DFT results

Calculations on InGa3O6 in #146 with PBE yield a lattice constant a of 5.197 Å, a lattice constant c of 13.90 Å, a density of 6.435 g/cm³, a mean distance to the nearest neighbour of 1.978 Å and a mean distance from Ga to its 6 nearest neighbours of 2.044 Å.
Calculations on cesium nickel trichloride (CsNiCl3) in #194 with PBEsol yield a lattice constant a of 7.094 Å and a lattice constant c of 5.841 Å. When it is measured, a = 7.176, c = 5.917 Å (295 K, powder X-ray diffraction).
Calculations on a selenium dopant on a chlorine site in alpha-cesium chloride (1 in 16) with PBEsol yield a lattice constant a of 4.079 Å, a mean distance from the doped site to its 8 nearest neighbours of 3.587 Å and a change in volume per atom of 1.101 %.
Calculations on Ti2S3Se in #156 with PBE+D3(BJ) yield a lattice constant a of 3.343 Å and a lattice constant c of 11.77 Å.
Calculations on lutetium dihydride (LuH2) in #139 (under -2% of biaxial strain in the (001) plane) with PBEsol yield a lattice constant a of 3.439 Å and a lattice constant c of 5.048 Å.
With PBE, we obtain for a lithium dopant on a zinc site (site 1 of 3) in MgZnO2 in #6 (1 in 6) a lattice constant a of 5.237 Å, a lattice constant b of 3.021 Å, a lattice constant c of 7.396 Å, a mean distance from the doped site to its 6 nearest neighbours of 2.174 Å and a change in volume per atom of -1.401 %.
With LDA, we obtain for CdHgSSe in #160 a lattice constant a of 4.183 Å, a lattice constant c of 20.52 Å, a density of 6.792 g/cm³, a mean distance to the nearest neighbour of 2.540 Å and a shortest distance between two atoms of 2.514 Å.
Calculations on tetragonal strontium dicarbide with r2SCAN yield a lattice constant a of 4.104 Å, a lattice constant c of 6.812 Å, a density of 3.231 g/cm³, a mean distance to the nearest neighbour of 1.763 Å and a shortest distance between two atoms of 1.255 Å. When it is measured, a = 4.11 Å and the density is 3.26 g/cm³ (X-ray density).